As measured, unstrained Ag2Si2Sr (I4/mmm) has a volume of 20.11 Å³/atom (diffraction). tetragonal Ag2Si2Sr (space group I4/mmm) ((001)-plane biaxial strain: +1%) was studied in optB88-vdW, where its volume equals 21.0 Å³/atom. Within PET-OMAD-S+D3(BJ) (machine-learned potential), HfW2O8 (space group P-3m1) is found to have a volume of 15.7 Å³/atom. Ag3MnF7 (space group Cm) was studied in PET-OMat-S (machine-learned potential), where its volume equals 15.0 Å³/atom. Within rev-vdW-DF2, ZrTi3Se12 (space group Cm) (-0.5% uniaxial strain along [100]) is found to have a volume of 21.7 Å³/atom.